First-principles data

[r²SCAN+rVV10] Sr₅Si₂Bi (No. 140): volume = 34 Å³/atom
[r²SCAN+rVV10] Sb₄Se₃ (No. 166): volume = 28 Å³/atom
[r²SCAN+rVV10] MoAlSi (No. 107): volume = 14 Å³/atom
[DFT-HSE06] AgZrF6 (I4/m): volume = 19 Å³/atom
[r²SCAN+U] SrV₄O₁₀ (No. 2): volume = 13 Å³/atom
[DFT-r2SCAN] BeZnSn₂As₄ (No. 82): volume = 24 Å³/atom
[DFT-PBEsol] Lu₂AgHg (No. 225): volume = 22 Å³/atom
[r²SCAN+rVV10] Sc₃MgIn₄ (No. 139): volume = 22 Å³/atom
[DFT-r2SCAN] YCo₃Ni₂ (No. 191): volume = 14 Å³/atom
[DFT-r2SCAN] Föppl-structure Li₂O₂: volume = 8 Å³/atom; vs measured: volume 8.37 Å³/atom (diffraction)
[DFT-r2SCAN] Ir₂Si₃ (No. 194): volume = 15 Å³/atom
[HSE06+D3] Bi₆TeO₁₂ (No. 148): volume = 15 Å³/atom
[DFT-r2SCAN] Mg₃ReN₄ (No. 31): volume = 13 Å³/atom
[DFT-r2SCAN] Nb₅Si₃B (No. 193): volume = 15 Å³/atom
[DFT-r2SCAN] NaMg₂F₅ (No. 63): volume = 12 Å³/atom
[DFT-r2SCAN] As₂TeSe₂ (No. 160): volume = 26 Å³/atom
[DFT-r2SCAN] InSbO₄ (No. 13): volume = 12 Å³/atom
[DFT-HSE06] YGa₃N₄ (No. 8): volume = 13 Å³/atom
[r²SCAN+rVV10] Sr₂GaGeP (No. 11): volume = 28 Å³/atom
[DFT-r2SCAN] BaY2NiO5 (Immm): volume = 14 Å³/atom; vs measured: volume 13.63 Å³/atom (294 K, diffraction)
[r²SCAN+rVV10] LaCu₂Sb₂ (No. 63): volume = 22 Å³/atom
[DFT-HSE06] Aurivillius-phase BaBi₂Ta₂O₉ (No. 139): volume = 14 Å³/atom; vs measured: volume 14.09 Å³/atom (diffraction)
[DFT-r2SCAN] Cs₄FeGa₃S₈ (No. 1): volume = 31 Å³/atom
[DFT-r2SCAN] SmNi₂As₂ (No. 139): volume = 16 Å³/atom
[DFT-HSE06] HAsO₃ (No. 14): volume = 15 Å³/atom
[DFT-r2SCAN] V₂B (No. 140): volume = 10 Å³/atom
[revTPSS] Ti₃PbO (No. 63): volume = 15 Å³/atom
[r²SCAN+rVV10] BaSrCeBiO₆ (No. 2): volume = 16 Å³/atom
[DFT-HSE06] NaGaGe₂O₆ (No. 15): volume = 12 Å³/atom; vs measured: volume 11.46 Å³/atom (293 K, diffraction)
[r²SCAN+rVV10] Rb₂BaO₂ (No. 14): volume = 25 Å³/atom
[DFT-r2SCAN] GdNiAl (No. 189): volume = 18 Å³/atom
[r²SCAN+rVV10] SrSn₃S₄ (No. 6): volume = 25 Å³/atom